Calculated properties

[AM05] BiSeI (Pnma) (remark: it relaxed far from the starting structure): calculated band gap = 1.5 eV; vs experimental value: band gap = 1.32 eV (SbSI type)
[PBE0] TiRh3 (Pm-3m): lattice constant a = 3.803 Å; vs experimental value: a = 3.822 Å (Cu3Au type)
[DFT (PBEsol)] beta-Ti3Au (Pm-3n): spin moment of Ti = 0.00 μB
[LAK] Y3Ga5O12 (Ia-3d): volume = 12 Å³/atom; vs experimental value: volume = 11.55 Å³/atom (diffraction)
[HSEsol] hexagonal Laves phase LaOs2: spin moment of Os = 0.19 μB
[r2SCAN0] Bi6Cu3S10I (Pnma): lattice constant a = 17.593 Å, lattice constant b = 3.991 Å, lattice constant c = 27.482 Å; vs experimental value: a = 17.476, b = 4.008, c = 27.391 Å (296 K, diffraction, on the paper's own axes)
[rVV10] 2H-WSe2: calculated least direct gap = 1.40 eV; vs experimental value: smallest direct gap = 1.69 eV (as the energy of the A exciton, extrapolated to 0 K, by reflectance contrast spectroscopy, on a flake 20 nm thick)
[r2SCAN meta-GGA] A15 V3Si (Pm-3n): energy of formation = -0.5 eV/atom; vs experimental value: formation enthalpy = -36.9 kcal/mol, or -0.4 eV/atom (298 K)
[r2SCAN meta-GGA] Ir2S3 (Pbcn): calculated least direct gap = 1.13 eV
[DFT-LDA] A15 Mo3Si: energy of formation = -0.4 eV/atom; vs experimental value: formation enthalpy = -122 kJ/mol (molten-electrolyte EMF)
[RPBE] SmScO3 (Pnma): bulk modulus = 148 GPa
[rVV10] Heusler Ru2TiSn (Fm-3m): lattice constant a = 6.336 Å
[BEEF-vdW] CsLaP4O12 (P2_1): volume = 17 Å³/atom; vs experimental value: volume = 16.23 Å³/atom (293 K, diffraction)
[rVV10] Ga4SnSe7 (Pc): calculated least direct gap = 1.43 eV; vs experimental value: band gap = 2.55 eV
[vdW-DF-cx] grossular (Ca3Al2Si3O12): bulk modulus = 163 GPa; vs experimental value: bulk modulus = 168 GPa (grossular, powder, static compression XRD)
[DFT (PBE)] K4Ge(P2S6)2 (C2/c): energy of formation = -0.7 eV/atom